CaZnSi2O6 (C2/c): theory against experiment

### Volume
| source | value | notes |
|---|---|---|
| lab | 11.18 Å³/atom | diffraction |
| lab | 11.10 Å³/atom | 298 K, diffraction |
| r2SCAN | 12.45 Å³/atom | calculated |

### Bulk modulus
| source | value | notes |
|---|---|---|
| lab | 109.6 GPa | single crystal, high-pressure single-crystal X-ray diffraction |
| r2SCAN | 91.1 GPa | calculated |